First-principles data

[rigid-ion Morse (force field)] ordered Ge0.25Si0.75O2 [No. 5], uniaxial [010] strain of -0.8%: volume = 14.3 Å³ per atom
[DFT-PBEsol] magnetite (Fe3O4) [Fd-3m], at 4 GPa: calculated band gap = 0.00 eV
[rSCAN] BC8 C: hole mass (harmonic mean over directions) = 0.454 m_e [experiment: C (diamond, Fd-3m): hole mass 0.75 m_e (298 K)]
[DFT (LDA)] simple cubic Sb: density of states within about 0.4 eV of the Fermi level = 0.501 states/eV per atom
[MACE-MPA-0 (machine-learned potential)] Hf2BO [No. 166]: lowest optical phonon at the zone centre (negative if imaginary) = 85.64 cm⁻¹
[MACE-MPA-0 (machine-learned potential)] vacancy-ordered double perovskite Cs2SnCl6: volume = 34.6 Å³ per atom [experiment: volume 30.97 Å³/atom (diffraction)]
[DFT-PBE] Mn6FeNi7 [No. 123]: calculated band gap = 0.00 eV
[PW91] MoIr [No. 166]: formation energy = -0.13 eV per atom
[DFT (LDA)] ordered Sn0.5Si0.5O2 [No. 5], +3% biaxial strain parallel to (010): lattice constant a = 5.318 Å, lattice constant b = 9.074 Å, lattice constant c = 8.957 Å, density = 3.240 g/cm³, mean distance to the nearest neighbour = 1.690 Å, shortest distance from Sn to its first shell of neighbours = 1.903 Å
[DFT-PBE] Al2In2PAs2Sb [No. 25]: lattice constant a = 4.247 Å, lattice constant b = 8.496 Å, lattice constant c = 6.010 Å, density = 4.489 g/cm³, mean distance to the nearest neighbour = 2.534 Å
[DFT-PBEsol] InGaN2 [Cm], +1.5% uniaxial strain along [001]: lattice constant a = 5.802 Å, lattice constant b = 10.04 Å, lattice constant c = 5.511 Å, density = 6.598 g/cm³, mean distance to the nearest neighbour = 2.001 Å, shortest distance from N to its first shell of neighbours = 1.931 Å
[DFT-PBE] La3AgSiS7 [No. 173], -1% biaxial strain parallel to (0001) (remark: doubtful): mean electron effective mass = 1.04 electron masses
[DFT-PBE] Pb3Si5 [No. 25], biaxially strained by +2% in the (001) plane, cell otherwise fixed: density of states within about 0.2 eV of the Fermi level = 0.235 states/eV per atom, energy relative to the unstrained cell = 7.097 meV/atom, mean in-plane stress, positive in tension = 2.007 GPa
[DFT-PBEsol] Ba2LaRuO6 [No. 148]: formation energy = -2.46 eV per atom
[PET-OMat-S (machine-learned potential)] ScLuIn2O6 [No. 164], under 5 GPa: volume = 13.2 Å³ per atom
[DFT (LDA)] In2AlP3 [No. 156], biaxially strained by +2% in the (11-20) plane, cell otherwise fixed: calculated band gap = 0.53 eV
[RPBE] CuZr [No. 221]: density of states within about 0.2 eV of the Fermi level = 1.450 states/eV per atom, mean Fermi velocity = 2.808 10⁵ m/s
[DFT-PBEsol] ZrVN2 [P4/mmm]: density = 6.814 g/cm³, mean distance to the nearest neighbour = 2.178 Å, lattice constant a = 3.085 Å, lattice constant c = 4.356 Å, mean distance from the V site to its 6 nearest neighbours = 2.181 Å
[RPBE] MnFeBr4, sheet: net magnetic moment = 1.50 μB per atom
[DFT-PBE] W6PtAg [No. 200]: calculated band gap = 0.00 eV
[DFT-PBEsol] 18R-ZnS, uniaxial [0001] strain of +0.5%: hole mass (harmonic mean over directions) = 0.419 m_e, energy relative to the unstrained cell = 0.148 meV/atom, uniaxial stress, positive in tension = 0.608 GPa [experiment: unstrained ZnS (phase not stated): hole mass 0.57 m_e (weighted average)]
[DFT-r2SCAN] TaTiN2 [No. 44]: volume = 10.3 Å³ per atom
[EAM (force field)] Co2AgCu [R3m], -1% biaxial strain in the (0001) plane: volume = 12.9 Å³ per atom
[optB88-vdW] Pt5SSe6Te3 [P3m1], -1% biaxial strain in the (0001) plane: density of states within about 0.4 eV of the Fermi level = 0.339 states/eV per atom
[DFT (LDA)] NaCl-type SnSe, uniaxial [001] strain of +0.75% (remark: without LO-TO splitting): highest zone-center phonon frequency = 53 cm⁻¹
[DFT-PBEsol] cubic perovskite KNbO3, -2% biaxial strain parallel to (001): density = 4.876 g/cm³, mean distance to the nearest neighbour = 2.126 Å, shortest distance from K to its first shell of neighbours = 2.762 Å, longest distance from K to its first shell of neighbours = 2.802 Å, strain normal to the (001) plane = 0.786 % [experiment: unstrained KNbO3 (cubic perovskite, Pm-3m): density 4.634 g/cm³ (calculated from crystal structure)]
[SevenNet-l3i5 (machine-learned potential)] NiPdSi2 [No. 11]: volume = 13.7 Å³ per atom
[DFT-PBE] CaSrTi2O6 [No. 25]: density = 4.325 g/cm³, mean distance to the nearest neighbour = 2.013 Å, lattice constant a = 3.879 Å, lattice constant b = 7.755 Å, lattice constant c = 4.078 Å, mean distance from the Ti site to its 6 nearest neighbours = 1.984 Å
[GFN1-xTB (tight binding)] In2Ga4As5Sb [No. 156], [11-20] axis strained by +2%, remaining dimensions unchanged: energy relative to the unstrained cell = 2.482 meV/atom, uniaxial stress, positive in tension = 1.572 GPa
[SevenNet-l3i5 (machine-learned potential)] SrScIr4 [No. 216]: volume = 18.2 Å³ per atom
[rVV10] MgSnS2 [P4/nmm], at 2 GPa: volume = 24.2 Å³ per atom
[DFT-PBE] ordered Zr0.5Hf0.5O2 [No. 115], under 6 GPa (remark: doubtful): hole mass (harmonic mean over directions) = 1.671 m_e